When triclinic YScGeSiO7 (space group P1, No. 1) is calculated with optB86b-vdW (remark: doubtful: it includes the strain energy of another functional's geometry), the E_f is -3.1 eV per atom.
We ran r²SCAN on W substituting for Hf in C15 HfZn2 (space group Fd-3m) (1 in 8) and found that its density of states within about 0.4 eV of the Fermi energy is 0.812 states/eV per atom.
We ran PBEsol on a (111) film of wolfram (approx. thickness 7 Å, Ta instead of the outermost W) and found that its mean NN distance is 2.631 angstrom, its vertical distance between the top and bottom atoms is 6.134 angstrom and its nearest-neighbor distance between a substituted site and the rest of the film is 2.648 angstrom.
We ran r2SCAN+D3(BJ) on monoclinic hafnium platinum sulfide HfPtS4 (space group C2/m, No. 12) and found that its mean interlayer distance is 5.853 angstrom.
When the neutral Li interstitial in rhombohedral ordered InAl0.5Ga0.5O3 (space group R3, No. 146) (40-site supercell, all Δμ = 0 relative to the elemental phases) is calculated with MACE-MPA-0+D3(BJ) (machine-learned potential), the E_f is -0.8 eV.
When a sheet of rhombohedral MoSTe (space group R3m, No. 160) (1L nanosheet) is calculated with r2SCAN+D3(BJ), the mean NN distance is 2.521 angstrom, the vertical distance between the top and bottom atoms is 3.358 angstrom and the a is 3.351 angstrom.
When the (111) surface of antifluorite Li2Te (space group Fm-3m) (14.9 Å film) is calculated with LDA, the EA is 1.7 eV.
We ran mBJ on tetragonal thallium monoselenide (space group I4/mcm, No. 140) and found that its calculated HOMO-LUMO gap is 0.079 eV.
We ran PBE on the orthorhombic ordered Ta0.5Nb0.5(0 1 0) surface (space group Cmmm, No. 65) (d_slab = 4.6 Å) and found that its density of states within about 0.2 eV of the Fermi energy is 1.314 states/eV per atom.
When monoclinic iron nickel carbide FeNi2C (space group Cc, No. 9) is calculated with PET-OMat-S (machine-learned potential), the E_f is 0.1 eV per atom.
When tetragonal palladium gold silver antimonide PdAu2Ag2Sb (space group P-4m2, No. 115) is calculated with LDA, the density of states within about 0.4 eV of the Fermi energy is 0.407 states/eV per atom.
We ran rSCAN on a sheet of HfSeTe (space group P3m1) (3 layers) and found that its electron work function is 4.9 eV.
When the monoclinic AlInGa4P4As2(0 1 0) surface (space group Cm, No. 8) (d_slab = 11.9 Å) is calculated with r²SCAN, the ionization potential (IP) is 5.4 eV.
When a F substitutional on N (site 2 of 4) in trigonal titanium molybdenum nitride TiMo7N8 (space group P3m1, No. 156) (1/16 substitution) is calculated with PBE, the ΔE_sub is -0.1 eV.
We ran PET-MAD-S 1.6+D3(BJ) (machine-learned potential) on the rhombohedral ordered Ga0.25Al0.75Sb(11-20) surface (space group R3m, No. 160) (d_slab = 6.6 Å) and found that its surface energy per unit area is 0.8 J m⁻².
When hexagonal Th-Au compound ThAu2 (space group P6/mmm, No. 191) is calculated with PET-OMat-S (machine-learned potential), the average volume per atom is 23 Å3/atom. When it is measured, the volume is 22.25 Å³/atom (diffraction).